DFT results

* tin oxide SnO (space group Pmn21), -0.5% [001] uniaxial strain: PBEsol+D3(BJ) (remark: doubtful: it relaxed to a cell whose proportions differ from the given one's by over 8%) calculated bandgap 0.9 eV; vs experiment: unstrained SnO (P4/nmm): band gap = 0.7 eV (indirect, approximate)
* TiCl3, sheet: HSE06 calculated bandgap 2.6 eV
* cubic SrTiO3 (space group Pm-3m): LDA calculated bandgap 1.8 eV; vs experiment: band gap = 3.2 eV (cubic perovskite)
* vanadium tungsten oxide VWO5 (space group Amm2): LAK calculated bandgap 0.0 eV
* cubic ZnS, +1% biaxial strain parallel to (111), zero out-of-plane strain: GGA-PBE calculated bandgap 2.0 eV; vs experiment: unstrained ZnS (β, F-43m): band gap = 3.6 eV (0 K)
* AgGaO2 (space group P4/mmm): r2SCAN+rVV10 calculated bandgap 0.0 eV; vs experiment: AgGaO2 (α, delafossite, R-3m): band gap = 2.38 eV
* niobium vanadium carbide Nb3VC2 (space group P3m1), [1-100]–[11-20] shear strain: +3%: LDA calculated bandgap 0.0 eV
* indium aluminum antimonide In2AlSb3 (space group Imm2), using the Ga2AlSb3 cell parameters: HSE06@PBE calculated bandgap 1.5 eV
* Li4SrSe2I2 (space group P4/mmm): GGA-PBE calculated bandgap 2.1 eV
* Ga3N2P (space group P63mc), under 6 GPa pressure: RPBE calculated bandgap 0.0 eV
* intermetallic Y2CoAgBi2 (space group R3m), -1% isotropic strain within the (0001) plane: GGA-PBEsol (remark: doubtful: the gap is so narrow that the bands may be crossed or inverted) calculated bandgap 0.1 eV
* thortveitite-type Mg2As2O7 (space group C2/m): r²SCAN calculated bandgap 4.2 eV
* GeTe, sheet: HSE06@PBE calculated bandgap 1.2 eV
* CuPt-type InGaP2: PBE0 calculated bandgap 2.2 eV; vs experiment: band gap = 1.85 eV (CuPt-ordered, 298 K, ordered alloy, smallest gap observed)
* TiWCr2C2 (space group P4mm), +1.5% uniaxial strain along [110]: GGA-PBE calculated bandgap 0.0 eV
* SnSiO4 (space group P2), +2% biaxial strain parallel to (001), zero out-of-plane strain: HSE06@PBE calculated bandgap 4.4 eV
* CdZn3SeTe3 (space group P3m1), under 3 GPa pressure: r2SCAN+SOC calculated bandgap 0.5 eV
* La2ScAlO6 (space group R-3), +1.6% biaxial strain in the (0001) plane: HSEsol calculated bandgap 6.0 eV
* 4H-SiC (space group P63mc), -1.5% biaxial strain in the (10-10) plane: HSE06@PBE calculated bandgap 3.1 eV; vs experiment: unstrained SiC (4H, P63mc): band gap = 3.23 eV (300 K)
* lithium manganese fluoride Li2MnF6 (space group P42/mnm): GGA-PBE calculated bandgap 2.4 eV
* GaHF (space group F-43m), under 12 GPa pressure: r²SCAN calculated bandgap 0.0 eV
* HfZrGeTiO8 (space group I-4), using the HfZrGeSiO8 cell parameters: HSE06 calculated bandgap 5.1 eV
* W3Zr5Si6Ge2 (space group Pmm2): GGA-PBEsol calculated bandgap 0.0 eV
* cadmium zinc selenide CdZnSe2 (space group Pmc21), using the CdZnS2 cell parameters: rSCAN calculated bandgap 1.7 eV; vs experiment: unstrained CdZnSe2 (alloy, F-43m): band gap = 2.1 eV (experimental value quoted from Adachi's 2009 compilation)